DFT results

crystal, symmetry, method, total magnetic moment per atom [Bohr magnetons per atom], lab value
La2CoMnO6, R-3, r2SCAN+U, 0.60, "La2CoMnO6 (P21/c): saturation moment per atom = 0.568 μB (powder, 5 K, vibrating-sample magnetometry at 5 T)"
phosphorus oxynitride, P3_2, hybrid DFT (HSE06), 0.00, -